CH7ClCuN2O6 (Pnma): theory against experiment

Volume: calculated: r2SCAN+rVV10 9.52 Å³/atom; r2SCAN+U+rVV10 9.53 Å³/atom | measured: 10.00 Å³/atom (150 K, diffraction)